DFT results

r²SCAN gives Zr<sub>4</sub>IrGa intermetallic (I422) a density of states at the Fermi level of 0.72 per eV per atom.

r2SCAN+U predicts that CoSb<sub>3</sub>(PO<sub>4</sub>)<sub>6</sub> (P1) has a calculated smallest valence-to-conduction band separation at the same k-point of 2.04 eV and a calculated fundamental gap including spin–orbit effects of 1.96 eV.

r²SCAN gives La<sub>2</sub>NiPt<sub>3</sub>Sn<sub>4</sub> intermetallic (P-4m2) a Drude plasma frequency of 4.15 eV, a √⟨v_F²⟩ of 5.02 ×10⁵ m/s, a ρ·λ of 15.3 ×10⁻¹⁶ Ω m², a lowest free-carrier plasma energy of 2.69 eV, a maximum plasma energy ħω_p of 4.71 eV and a resistivity–mean free path product along the best axis of 12.1 ×10⁻¹⁶ Ω m².

r2SCAN+U gives green phase BaEr<sub>2</sub>CuO<sub>5</sub> a cell volume per atom of 13.3 Å^3/atom. In experiments on BaEr2CuO5 (Pnma), the volume is 13.53 Å³/atom (diffraction).

r²SCAN predicts that sodium palladium chromium oxide (Na<sub>2</sub>PdCr<sub>2</sub>O<sub>8</sub>) (P-1) has a Bader volume averaged over Na sites of 8.5 Å^3, a Bader volume averaged over Pd sites of 18.9 Å^3, a Bader volume averaged over Cr sites of 7.1 Å^3 and a Bader volume averaged over O sites of 15.9 Å^3.

r2SCAN+U+rVV10 predicts that rubidium iron palladium chloride (RbFe<sub>2</sub>PdCl<sub>8</sub>) (C2/m) has a cell volume per atom of 27.1 Å^3/atom.

r²SCAN predicts that Sr3Ga4Ge2 (C2/m) has an E<sub>f</sub> of -0.64 eV per atom.

r²SCAN predicts that Ho2Rh3Ge5 (Ibam) has a Drude plasma frequency of 2.62 eV, a √⟨v_F²⟩ of 3.37 ×10⁵ m/s, a ρ·λ of 26.6 ×10⁻¹⁶ Ω m², a lowest free-carrier plasma energy of 2.35 eV, a maximum plasma energy ħω_p of 2.86 eV and a resistivity–mean free path product along the best axis of 23.4 ×10⁻¹⁶ Ω m².

HSE gives Ti(IO<sub>3</sub>)<sub>4</sub> (P-1) a calculated bandgap energy of 3.79 eV.

r2SCAN+SOC predicts that CdGaSbTe (R3m) has a valence-band spin splitting of 0.00 meV, a valence-band spin-splitting strength α<sub>v</sub> of 0.06 eV Å, a conduction-band spin splitting Δ<sub>c</sub> of 3 meV and a linear spin-splitting coefficient of the conduction band of 0.89 eV Å.

r²SCAN gives Mg<sub>3</sub>Ni<sub>2</sub>Sn intermetallic (Fd-3m) an abs. cross section per particle volume (small sphere in water, 400–700 nm) of 15 μm²/μm³ and an abs. cross section per particle volume (small sphere in water, 700–1350 nm) of 3.6 μm²/μm³.

r²SCAN predicts that Ge<sub>7</sub>Si<sub>25</sub> (P1) has an effective mass of holes at an angle of 6° to [1−10] of 0.20 m₀, an effective mass of holes at an angle of 6° to [110] of 0.34 m₀ and a m<sub>h</sub>* (∥ c) of 0.68 m₀.